Crystal, Space group, Case, Method, Remark, Result, expt.
V5GeSi2, I4/mcm, -, DFT (PBE), -, largest on-site spin moment 0.000 Bohr magnetons, -
Ti2WCr2B5, R-3m, -, DFT (PBE), -, largest on-site spin moment 0.090 Bohr magnetons, -
BiO₃V, "P4mm, No. 99", in the unit cell of BiNiO₃, DFT (PBE), doubtful, largest on-site spin moment 1.247 Bohr magnetons, -
Ce2NAs, P3m1, -, DFT (PBE), -, largest on-site spin moment 0.764 Bohr magnetons, -
AlBi₂FeO₆, "R3, No. 146", -, DFT (PBEsol), -, largest on-site spin moment 3.915 Bohr magnetons, -
CuZnV2O7, C2, -, DFT (r2SCAN), -, largest on-site spin moment 0.660 Bohr magnetons, -
Y3Mn8Pb4, P63mc, -, DFT (PBE), -, largest on-site spin moment 3.250 Bohr magnetons, -
O₄Rh₃, "Fd3̄m, No. 227", -, DFT (PBEsol), -, largest on-site spin moment 1.187 Bohr magnetons, -
Br₃Cr, -, 2D slab, DFT (LDA), -, largest on-site spin moment 3.170 Bohr magnetons, -
O₇RuSr₃Ti, "I4mm, No. 107", "-4.5% (110) biaxial strain, out-of-plane dimension fixed", DFT (PBEsol), doubtful, largest on-site spin moment 0.147 Bohr magnetons, -
spinel Ga₂MnO₄, -, "uniaxially strained by +3% along [110], zero transverse strain", DFT (PBEsol), -, largest on-site spin moment 4.355 Bohr magnetons; energy difference ΔE with respect to the unstrained lattice 7.525 meV atom⁻¹; uniaxial stress (tension positive) 7.773 GPa, "Ga2MnO4 (spinel, Fd-3m): ordered moment = 3.6 μB (for Mn, Mn2+ on tetrahedral A sites, neutron diffraction)"
As₂NiO₆, "P3̄1m, No. 162", -, DFT (PBE), -, largest on-site spin moment 1.651 Bohr magnetons, ordered moment = 2.11 μB (for Ni)